DFT results

formula & space group & system & theory & remark & result & observed \\
\hline
antiperovskite Sr$_{3}$NBi & - & - & PET-OMAD-S (machine-learned potential) & without LO-TO splitting & ω$_{max}$(Γ) 243 cm⁻¹ & - \\
Nb2AsC MAX phase & P63/mmc & - & DFT-PBEsol & - & calculated density 8.070 g/cc; mean nearest-neighbour (NN) spacing 2.323 Å; length of lattice vector a 3.298 Å; unit-cell parameter c 11.92 Å; average of the 12 shortest interatomic distances from the As site 2.978 Å & density 8.05 g/cm³, a = 3.322, c = 11.911 Å (293 K, powder XRD) \\
KNO$_{3}$-III & - & - & GW (G0W0 from PBE) & - & computed minimum direct band gap 7.161 eV & - \\
Si2N2O & Cmc21 & at 6 GPa & DFT-PBEsol & - & lowest zone-centre optic mode frequency (negative when imaginary) 203.1 cm⁻¹; average lattice thermal conductivity at 300 K 79.12 W/m·K; isotropic average of the lattice thermal conductivity tensor at 300 K in the absence of isotopic disorder 80.26 W/m·K & - \\